Simulation summary

formula, symmetry, system, observed, theory, V/N [Å3/atom]
monoclinic La4B2N5, No. 12, -, -, CHGNet 0.3.0 (machine-learned potential), 15.2
monoclinic Li2TaNbO6, No. 5, "ε_[001] = +1%, uniaxial", -, SevenNet-l3i5 (machine-learned potential), 12.8
tetragonal Sr3HfTiO7, No. 107, (001) plane strained biaxially by -1.2%, -, PBEsol, 13.5
PbGe2C, P3m1, at 6 GPa, -, rev-vdW-DF2, 18.1
tetragonal PbSnSeTe, No. 123, -, -, vdW-DF-cx, 31.0
hcp Li, P63/mmc, -1% uniaxial strain along [11-20], "unstrained Li (P63/mmc): volume = 21.34 Å³/atom (78 K, diffraction)", r2SCAN+rVV10, 21.0
monoclinic MgZnGe2O6, No. 8, -, -, rigid-ion Morse (force field), 10.9
ferberite (FeWO4), No. 13, "ε_[001] = +2%, uniaxial", unstrained FeWO4 (P2/c): volume = 11.25 Å³/atom (diffraction), PET-OMat-S (machine-learned potential), 11.9
TiSiO4, R-3m, at 2 GPa, -, PBE, 20.2
rhombohedral LiAsO3, No. 160, -, LiAsO3 (R-3): volume = 9.48 Å³/atom (diffraction), r2SCAN+D3(BJ), 14.3
Ga5Cl9, R-3c, at 6 GPa, -, PBEsol, 19.7
WC-type MoP, -, (0001) plane strained biaxially by -2.4%, unstrained MoP (P-6m2): volume = 14.35 Å³/atom (diffraction), PET-MAD-S 1.6 (machine-learned potential), 13.9